Volume: theory against experiment

CsAlBr4 (Pnma): calculated: DFT (PBE) 41.75 Å³/atom; WC 36.82 Å³/atom; DFT (PBEsol) 37.2 Å³/atom | measured: 38.05 Å³/atom (293 K, diffraction)
C20H14F4I2N2O4 (P-1): calculated: r²SCAN+rVV10 11.36 Å³/atom | measured: 12.37 Å³/atom (173 K, diffraction)
PrBS3 (Pna21): calculated: DFT (r2SCAN) 20.82 Å³/atom; DFT (PBE) 21 Å³/atom | measured: 20.19 Å³/atom (298 K, diffraction); 20.15 Å³/atom (295 K, diffraction)
Cu(NH3)2Cl2 (Cmcm): calculated: r²SCAN+U+rVV10 10.47 Å³/atom; r²SCAN+rVV10 10.46 Å³/atom | measured: 10.67 Å³/atom (diffraction)